compound, space group, case, method, remark, result, expt.
Bi2ZnV2O9, "Cmc21, no. 36", -, HSE06, -, calculated electronic band gap 1.92 eV, -
NdAsO4, P21/c, -, r²SCAN, -, E_form -2.56 eV/atom, -
LiCu4Sb, "F-43m, no. 216", -, "a learned potential, on a structure that the potential relaxed and DFT didn't", -, "equilibrium volume V0 from ML force field relaxation only (no DFT relaxation) 13.94 Å³ per atom; ΔEf with both energy and relaxation from an ML potential instead of DFT -0.136 eV/atom; MLIP energy above competing phases (MLIP-relaxed structure, no DFT relaxation) 50 meV/atom", -
Ir11Pt2CdSn12Bi2, "P-3m1, no. 164", -, r²SCAN, -, calculated electronic band gap 0.00 eV, -
zircon-type HfSiO4, -, -, HSE06, -, E_form -3.31 eV/atom, "formation enthalpy = -3.542 eV/atom (powder, 298 K, drop solution calorimetry)"
CsBa7Sc4Nb4O24, P-43m, -, r²SCAN, -, bulk modulus 154 GPa, -
WRe2Rh3, Pmma, -, r²SCAN, -, mean formation energy of a set of vacancies 3.04 eV, -
CuTcO4, "I-4, no. 82", -, r²SCAN, -, D_calc 3.03 g cm⁻³; decomposition energy ΔEd (compound minus competing phases) 36 meV/atom; E_coh 4.84 eV/atom, -
BaCdO(110) surface, "P4/nmm, no. 129", -, r²SCAN, "on (110), N next to Ba, H to Ba and O", "Ea(NH3* dissociation, r2SCAN) 0.37 eV; ETS(NH3 dissociation, r²SCAN) -0.15 eV", -
MoFe7As16, "P2/m, no. 10", -, r²SCAN, -, calculated electronic band gap 0.00 eV, -
Pt4Si7, "Pnma, no. 62", -, r²SCAN, -, mean atomic volume 16.2 Å³ per atom, -
BaIr4Bi12, "Im-3, no. 204", -, r2SCAN+rVV10, -, shear modulus 40 GPa; elastic modulus (E) 104 GPa, -
Ti32Ga4Ge8As4O, "Amm2, no. 38", non-spin-polarized, r²SCAN, -, E_form -0.65 eV/atom, -
Pr8RhV4O20(AsO4)3, "I-42m, no. 121", -, r²SCAN, 4f levels left out, calculated electronic band gap 0.93 eV, -
β-TaON, P21/c, -, HSE06, -, calculated minimum direct energy gap 3.40 eV; bandgap calculated with spin–orbit coupling (SOC) 3.16 eV; D_calc 11.01 g cm⁻³; decomposition energy ΔEd (compound minus competing phases) -38 meV/atom, "smallest direct gap = 2.67 eV (powder, optical), band gap = 2.4 eV"
Cs2CdTe2, "Ibam, no. 72", Li_Cd defect, "r2SCAN+rVV10, against HSE06's band edges", -, "acceptor energy level EA measured from the top of the valence band 0.79 eV; min(ET − EV, EC − ET) for the deepest defect level 0.79 eV", -